RuPtCuAl₃ (Amm2, no. 38); PET-MAD-S 1.6 (machine-learned potential); average volume per atom 13.9 Å³/atom
Ca5SSe4 (Immm); PET-OMat-S (machine-learned potential); average volume per atom 25.9 Å³/atom
Y₂Ag₃Pt₃P₂ (Fmm2, no. 42); PBEsol; average volume per atom 17.9 Å³/atom
ScCo₃B₂ (P6/mmm, no. 191); PET-OMat-S (machine-learned potential); average volume per atom 10.2 Å³/atom [lab value: volume 10.27 Å³/atom (diffraction)]
MnNiCu₂ (I4/mmm, no. 139); HISS; average volume per atom 12.9 Å³/atom
YZr₂Au (P4mm, no. 99); SCAN; average volume per atom 23.4 Å³/atom
Hf₆Nb₂CrIn₃ (Cmmm, no. 65); MACE-MPA-0 (machine-learned potential); average volume per atom 20.4 Å³/atom
SnGe3Si6 (Imm2), -3% biaxial strain in the (100) plane; GFN1-xTB (tight binding); average volume per atom 22.7 Å³/atom
orthorhombic SrZrO₃ (Pnma, no. 62), under biaxial strain of -1% in the (001) plane; r2SCAN+D3(BJ)-ATM+SOC; average volume per atom 13.6 Å³/atom [lab value: unstrained SrZrO3 (Pnma): volume 13.79 Å³/atom (diffraction)]
Ba₆SrCa₂Zn₃ (Cmm2, no. 35); PBEsol; average volume per atom 40.3 Å³/atom
CdZnGe2Sb4 (I-4); r2SCANh; average volume per atom 29.7 Å³/atom
cubic perovskite CsMgCl3 (Pm-3m); rev-vdW-DF2; average volume per atom 26.6 Å³/atom
PtS₂ (P6₃mc, no. 186); PET-OMAD-S+D3(BJ) (machine-learned potential) (remark: doubtful: it relaxed to a cell whose proportions differ from the given one's by over 8%); average volume per atom 17.2 Å³/atom [lab value: PtS2 (P-3m1): volume 18.26 Å³/atom (diffraction)]
Al₃GaO₄ (P1, no. 1); PBEsol; average volume per atom 14.9 Å³/atom
Bi₂Se₃ (P2₁/m, no. 11), under biaxial strain of -1.5% in the (100) plane; r2SCANh+SOC; average volume per atom 31.6 Å³/atom [lab value: unstrained Bi2Se3 (R-3m): volume 28.38 Å³/atom (diffraction)]
MgHgTe2 (Pmn21); TPSS; average volume per atom 32.6 Å³/atom
Cu₂HgGeS₂Se₂ (C2, no. 5); r2SCAN; average volume per atom 21.5 Å³/atom
MgZn₄SSe₄ (R3m, no. 160), P = 3 GPa; r2SCAN; average volume per atom 21.8 Å³/atom
Lu2Ga (I4/mmm); PBEsol; average volume per atom 23.0 Å³/atom
NiAu₃ (P4/mmm, no. 123), under biaxial strain of -3% in the (001) plane; HSE06; average volume per atom 15.6 Å³/atom
Ta₂NbWRu₂ (Cmmm, no. 65); HSE06; average volume per atom 15.9 Å³/atom
MgPbF₆ (Fm3̄m, no. 225); optB88-vdW; average volume per atom 17.3 Å³/atom [lab value: MgPbF6 (R-3): volume 13.88 Å³/atom (diffraction)]
Hf₂CrN₃ (Immm, no. 71); PET-OMat-S (machine-learned potential); average volume per atom 10.9 Å³/atom
InGa₂ (C2/m, no. 12); HISS; average volume per atom 20.9 Å³/atom